Calculations on CsHClF (010) in Ima2 (10.3 Å film) with HSE06 yield a theoretical lowest direct bandgap of 6.324 eV.
With HSE06@PBE, we obtain for a (100)-oriented surface of lithium orthoantimonate (Li3SbO4) in I4/mmm (10.4 Å film) a theoretical lowest direct bandgap of 3.588 eV.
Calculations on the (10-10) surface of Al6As5P in P31m (6.0 Å film) with AM05 yield a theoretical lowest direct bandgap of 1.327 eV.
Calculations on a sheet of YCl3 in C2/m (1 layer) with r²SCAN+D3(BJ) yield a theoretical lowest direct bandgap of 5.587 eV.
With revPBE+D3, we obtain for a (0001) film of MgSnO3 (about 10 Å thick, with Ca for the outermost Mg) a theoretical lowest direct bandgap of 2.602 eV.
Calculations on a 2D form of tungsten(VI) sulfide (WS3) in P4/ncc (1 layer) with HSE06@PBE yield a theoretical lowest direct bandgap of 1.635 eV.
Calculations on ordered Sb2Se1.5Te1.5 in Pm with PBE+D3(BJ) (remark: doubtful: the gap is so narrow that the bands may be crossed or inverted) yield a theoretical lowest direct bandgap of 0.116 eV.
Calculations on antiferrodistortive strontium titanium trioxide with HSE03 yield a theoretical lowest direct bandgap of 3.114 eV. Experiment gives it a band gap of 3.2 eV (single crystal, 4.2 K, spectroscopic ellipsometry).